DFT results

* tetragonal Hf2O9Sr3Zr (P4/mmm, no. 123), -3% biaxial strain in the (001) plane: PBE0@PBE computed smallest direct gap 6.350 eV
* rock-salt KBr (Fm-3m), at 1 GPa: r2SCAN computed smallest direct gap 5.228 eV; vs experiment: KBr (Fm-3m) at ambient pressure: optical gap = 6.7 eV (lowest absorption peak)
* Na3BiO4 (Cmmm), -0.8% biaxial strain in the (001) plane: GLLB-SC computed smallest direct gap 3.006 eV; vs experiment: unstrained Na3BiO4 (monoclinic, P2/c): band gap = 2.61 eV (powder)
* cubic BaO6PbTi2 (Fm-3m, no. 225): BLYP computed smallest direct gap 1.942 eV